CaTaO2N (Pmc21), on the r2SCAN structure
functional: PBE0
calculated least direct gap: 3.45 eV
measured: CaTaO2N (perovskite, Pnma): band gap = 2.4 eV

Ga2Na2GeS6 (Fdd2), at the r2SCAN geometry
functional: G₀W₀@r²SCAN
calculated least direct gap: 4.54 eV
measured: band gap = 3.29 eV (orthorhombic)

PbVO5SeF (Pbca), at the r2SCAN geometry
functional: B3LYP
calculated least direct gap: 4.38 eV

wurtzite-stannite CdCu2SiS4
functional: HSE06+D3
calculated least direct gap: 2.49 eV
measured: band gap = 2.45 eV (orthorhombic)

tetragonal KHF2
functional: vdW-DF-cx
calculated least direct gap: 7.38 eV

B1 SrSe, lattice parameters and atomic positions from r2SCAN+rVV10
functional: G₀W₀@r²SCAN
calculated least direct gap: 4.65 eV
measured: smallest direct gap = 4.47 eV (NaCl type, single crystal, 2 K, direct gap at X point)

GaSm4SbS9 (Aea2)
functional: HSEsol
remark: 4f levels left out
calculated least direct gap: 3.02 eV
measured: band gap = 2.23 eV (orthorhombic)

Tl3CuNb2Se12 (P21/c)
functional: vdW-DF2
calculated least direct gap: 0.96 eV

WMnO4 (P2/c), using the r2SCAN+U-optimized structure
functional: PBE0
calculated least direct gap: 4.22 eV

Ce2O3 (P-3m1), on the r2SCAN+U structure
functional: B3LYP
calculated least direct gap: 3.22 eV
measured: band gap = 2.4 eV (optical measurement)

wurtzite ZnS (P6_3mc), at the r2SCAN geometry
functional: B3LYP
calculated least direct gap: 3.71 eV
measured: band gap = 3.91 eV (2H, 2 K, gap at Gamma)

CrCl2 (Pnnm)
functional: PBEsol
calculated least direct gap: 0.87 eV

bromellite (BeO), at the r2SCAN geometry
functional: HSE06
calculated least direct gap: 9.58 eV
measured: band gap = 10.6 eV

SnCs2P2Se6 (P2_1/c)
functional: r²SCANh
calculated least direct gap: 2.87 eV
measured: band gap = 2.06 eV (monoclinic)

Na2B8O13 (P21/c)
functional: HSE06
calculated least direct gap: 7.20 eV

ceria (CeO2) (Fm-3m), at the r2SCAN geometry
functional: B3LYP
calculated least direct gap: 3.91 eV
measured: smallest direct gap = 3.27 eV (cubic fluorite, powder, UV-vis absorption)

spinel Cr2ZnSe4
functional: HSE06+D3
remark: D3 may have made this false
calculated least direct gap: 1.20 eV
measured: optical gap = 1.3 eV (spinel, 298 K)

FeK2Ge3Se8 (P2_1)
functional: r²SCAN0
calculated least direct gap: 3.31 eV
measured: band gap = 1.95 eV (monoclinic)

Fe2SiO4 (Pnma)
functional: HSE06
calculated least direct gap: 3.21 eV

InCsTe2 (C2/c), lattice parameters and atomic positions from r2SCAN+rVV10
functional: HSE06 with spin-orbit coupling
calculated least direct gap: 2.03 eV

TaTl3S4 (I-43m)
functional: revTPSS
calculated least direct gap: 2.63 eV
measured: band gap = 2.6 eV

Cu3N (Pm-3m), at the r2SCAN geometry
functional: PBE0
calculated least direct gap: 2.25 eV
measured: Cu3N (Pm-3m): smallest direct gap = 2.15 eV (film, direct, activated reactive evaporation)

FeBiBa2S5 (Pnma)
functional: PBE0
calculated least direct gap: 3.07 eV
measured: band gap = 1.28 eV (orthorhombic Pnma, powder, UV-vis-NIR absorption)

PbCsI2Br (Pnma), lattice parameters and atomic positions from r2SCAN+rVV10
functional: r²SCANh
calculated least direct gap: 2.57 eV